Computed values

Q: What does r2SCAN+rVV10 give for Li2HgSn (Fm-3m)?
A: The atomic volume is 18.2 A^3/atom.

Q: What does r2SCAN+rVV10 give for Sn₃P₄O₁₂F₆ (P1̄, #2)?
A: The atomic volume is 15.0 A^3/atom.

Task: estimate the vdW-DF3-opt2 result for LuSeS₂ (Cmcm, #63).
Answer: atomic volume 19.8 A^3/atom

Task: estimate the r²SCAN result for YCu₂Si₂ (I4/mmm, #139).
Answer: atomic volume 15.6 A^3/atom

Task: estimate the r2SCAN+rVV10 result for BiCl₃ (P3̄, #147).
Answer: atomic volume 26.5 A^3/atom
Experimentally, BiCl3 (Pna21) has a volume of 27.58 Å³/atom (diffraction).

Task: estimate the r2SCAN+rVV10 result for MoO₃·2H₂O (P2₁, #4).
Answer: atomic volume 9.2 A^3/atom

Q: What does r2SCAN+rVV10 give for Sc2Zr2OSe6 (P-1)?
A: The atomic volume is 23.7 A^3/atom.

Q: What does r2SCAN+rVV10 give for AuScSe2 (R-3m)?
A: The atomic volume is 25.6 A^3/atom.

Q: What does r²SCAN give for Ti2Ru3Sb2 (R3m)?
A: The atomic volume is 16.8 A^3/atom.

Task: estimate the r²SCAN result for CeRu2P2 (I4/mmm).
Answer: atomic volume 16.2 A^3/atom

Q: What does r2SCAN+rVV10 give for 1T-Lu₂CCl₂?
A: The atomic volume is 20.1 A^3/atom.

Q: What does r²SCAN give for AcCuO₃ (Pm3̄m, #221)?
A: The atomic volume is 12.0 A^3/atom.

Q: What does r²SCAN give for RbPtAs (P2₁3, #198)?
A: The atomic volume is 26.1 A^3/atom.

Task: estimate the r²SCAN result for NaSnAsTe (Pca2₁, #29).
Answer: atomic volume 32.6 A^3/atom

Task: estimate the GGA-PBEsol result for CaSbTe₂ (P4/mmm, #123).
Answer: atomic volume 31.0 A^3/atom

Q: What does r2SCAN+rVV10 give for BiB₃SeS₅ (P2₁/c, #14)?
A: The atomic volume is 22.6 A^3/atom.